crystal & space group & case & functional & remark & result & experimental value \\
\hline
NaIrS2 & No. 164 & - & LDA & - & elastic Debye temperature 325.0 K & - \\
PbV2O6 & No. 51 & - & MACE-MPA-0 (machine-learned potential) & without LO-TO splitting & highest zone-center phonon 737 cm⁻¹ & - \\
Sn2SO5 & No. 114 & - & HSE06 & - & computed band gap 4.6 eV & - \\
Ge2Sn2S3Te & No. 8 & - & PBEsol & - & onset of strong absorption (10 per μm) 0.833 eV; reflectance at 589 nm 61.98 %; refractive index at 589 nm 5.139; extinction coefficient at 589 nm 4.047; refractive index at 193 nm 1.183; extinction coefficient at 193 nm 2.005 & - \\
In2Al4P3Bi3 & No. 156 & - & r2SCAN & - & formation energy -0.2 eV per atom & - \\
SrLaCuS3 & Cmcm & +0.8% uniaxial strain along [010] & PBEsol & - & volume 23 Å³ per atom & - \\
Mg2Hg3Zn2Te7 & No. 160 & - & PBEsol & - & volume 32 Å³ per atom & - \\
Ni7Au2 & No. 189 & - & HSE06 & - & density of states within about 0.2 eV of the Fermi level 0.344 states/eV per atom; spin polarisation near the Fermi level -29.64 %; largest spin moment on one atom 1.007 μB & - \\
C4H5BrN2O & No. 2 & at 1 GPa & PET-MAD-S 1.6+D3(BJ) (machine-learned potential) & - & lowest optical phonon at the zone centre (negative if imaginary) 43.31 cm⁻¹ & - \\
CaRu2BPb2 & No. 123 & - & MVS & - & computed band gap 0.0 eV & - \\
CrP2 & P63/mmc & - & PBEsol & - & lowest optical phonon at the zone centre (negative if imaginary) 116.2 cm⁻¹ & - \\
CdTiO3 & Pnma & - & r2SCAN & - & computed band gap 2.6 eV & band gap 2.8 eV (powder, diffuse reflectance) \\
Ga2Sn4BiAs & No. 1 & - & LDA & - & density of states within about 0.4 eV of the Fermi level 0.179 states/eV per atom & - \\
C2As2F12N2Te4 & No. 14 & at 4 GPa & HISS & - & computed smallest direct gap 2.005 eV & - \\
Au2HgGeS4 & Pmn21 & - & HSE06 & - & computed band gap 1.7 eV & - \\
Sc2Ge2O7 & No. 96 & - & r2SCAN & - & formation energy -2.8 eV per atom & - \\
C16H11N3 & No. 2 & at 2 GPa & HSE06+D3 & doubtful & electron effective mass 4.75 electron masses & - \\
Al2SeS & No. 160 & - & HSE06@PBE & - & computed smallest direct gap 3.271 eV & - \\
NpS & No. 225 & ε_biax = +2.4% in the (001) plane, all other strains zero & PBEsol & - & lowest optical phonon at the zone centre (negative if imaginary) 276.1 cm⁻¹ & - \\
LiTiRhGe & F-43m & on the lattice of LiHfRhGe & DD-r2SCANH & - & computed band gap 1.5 eV & - \\
Cd3Dy & No. 139 & -2.4% uniaxial deformation along [110] & PBEsol & - & magnetic moment 0.0 μB per atom & - \\
CoPt5Zn4 & P4/mmm & -0.5% biaxial strain in the (001) plane & HSE06 & - & computed band gap 0.0 eV & - \\
La3Sn4Ge2 & No. 12 & in the La3Al4Ge2 lattice & r2SCAN+SOC & - & density of states within about 0.2 eV of the Fermi level 0.573 states/eV per atom & - \\
RhPtAgAl & No. 216 & - & r2SCAN & - & volume 15 Å³ per atom & - \\
ErZrCo2 & Fm-3m & - & optB88-vdW+U+SOC & doubtful: it includes the strain energy of another functional's geometry & energy relative to the P4/mmm structure 43.63 meV/atom & - \\
MoSn3S7Te & No. 156 & - & r2SCAN+rVV10 & - & density of states within about 0.4 eV of the Fermi level 0.359 states/eV per atom & - \\
ScOs2 & Fd-3m & on the lattice of NpOs2 & LDA & - & Poisson's ratio (Hill average) 0.410 & - \\
SrTeWO6 & P3 & on the lattice of BaTeWO6 & r2SCAN & - & bulk modulus 42 GPa & - \\
Pb2TiO4 & No. 139 & at 9 GPa & PBEsol & - & volume 13 Å³ per atom & - \\
Pt & No. 166 & under biaxial strain of +2% in the (0001) plane & HSE06 & - & computed band gap 0.0 eV & unstrained Pt (phase not stated): band gap 0 eV (a metal, no gap) \\
Zr4NiPt3Ge4 & Pm & -1.5% uniaxial strain along [010] & PBEsol & - & volume 16 Å³ per atom & - \\
NaCl3 & R-3m & +1% uniaxial strain along [1-100], other dimensions held & r2SCAN & - & energy relative to the unstrained cell -0.361 meV/atom; uniaxial stress, positive in tension 0.155 GPa & - \\